Within PBE+D3(BJ), 3R-CaSi$_{2}$ is found to have an atomic volume of 21.7 Å^3/atom. In the lab, CaSi2 (P-3m1) shows a volume of 22.25 Å³/atom (diffraction).
BaTiF$_{6}$ (No. 166) was studied in DFT (PBEsol), where its G$_{VRH}$ equals 25.46 GPa, its aggregate Young's modulus Y (VRH) equals 66.59 GPa, its C11 equals 98.56 GPa, its C12 equals 44.15 GPa and its C13 equals 29.62 GPa.
Within DFT (PBEsol), Ga-I is found to have a room-temperature resistivity of 12.7 μΩ-cm. As measured, it has a resistivity of 14.1 μΩ cm (printed as conductivity).
Within DFT (PBEsol), RbLiSe (No. 129) is found to have a compression modulus of 24 GPa.
MgGeN$_{2}$ (No. 156) was studied in PET-MAD-S 1.6 (machine-learned potential) (remark: without LO-TO splitting), where its highest-frequency Γ mode without LO–TO splitting equals 850 cm⁻¹.
Within PET-OMAD-S (machine-learned potential), HfTi$_{3}$Ni$_{4}$Sn$_{4}$ (No. 215) is found to have an atomic volume of 17.3 Å^3/atom.
Al$_{3}$N$_{2}$As (No. 156) was studied in r²SCAN+D3(BJ), where its near-Fermi-level density of states (DOS, window half-width ≈ 0.2 eV) equals 0.174 states/eV per atom, its free-carrier plasma energy averaged over all directions equals 4.154 eV, its ħω_p,ab equals 4.473 eV, its ħω_p,c equals 3.429 eV, its orientationally averaged ρλ figure of merit equals 20.95 10⁻¹⁶ Ω m² and its basal-plane ρλ equals 18.63 10⁻¹⁶ Ω m².
Within CHGNet 0.3.0 (machine-learned potential), rock-salt ScN (Fm-3m) is found to have an atomic volume of 11.6 Å^3/atom. When it is measured, the volume is 11.46 Å³/atom (diffraction).
Within DFT (PBEsol), ordered Sr$_{0.75}$Ca$_{0.25}$S (No. 221) is found to have an atomic volume of 25.7 Å^3/atom.
Within r2SCAN meta-GGA, GaAl2NP2 (P3m1) (-0.75% biaxial strain in the (0001) plane) is found to have a cell length a of 3.579 angstrom, a unit cell dimension c of 9.039 angstrom, a calculated density of 3.305 g/cc, an average nearest-neighbor distance of 2.147 angstrom, a minimum first-shell distance around P of 2.269 angstrom and a maximum first-shell bond length around phosphorus of 2.353 angstrom.
ordered Rb$_{0.5}$Li$_{0.5}$I (No. 123) was studied in rev-vdW-DF2 (remark: doubtful: the cell and its end members may not have kept one structure), where its ΔE$_{mix}$ vs. Fm$\bar{3}$m RbI and Fm$\bar{3}$m LiI equals 151.6 meV/atom.
B1 LaTe was studied in DFT (PBEsol), where its C44 equals 8.07 GPa, its free-carrier plasma energy averaged over all directions equals 4.975 eV, its orientationally averaged ρλ figure of merit equals 13.69 10⁻¹⁶ Ω m² and its ν$_{VRH}$ equals 0.332.
Within DFT (PBE), antifluorite Li$_{2}$O is found to have an atomic volume of 8.3 Å^3/atom. When it is measured, the volume is 8.26 Å³/atom (diffraction).
Within DFT (PBEsol), CaHgZnTe3 (P3m1) is found to have an average electron effective mass of 0.06 m_e.
Within DFT (PBE), ordered Na$_{0.75}$Li$_{0.25}$H (No. 221) is found to have a shear sound speed (polycrystalline) of 4.114 km/s and a Debye temperature from elastic constants of 575.2 K.
Within DFT (PBEsol), half-Heusler ScPtSb is found to have a minimum optical phonon frequency ω$_{min}$ at the Γ point (imaginary modes negative) of 157.9 cm⁻¹, an average κ$_{L}$ at room temperature of 13.29 W/(m·K) and an average lattice thermal conductivity of the isotopically pure crystal at room temperature of 13.38 W/(m·K).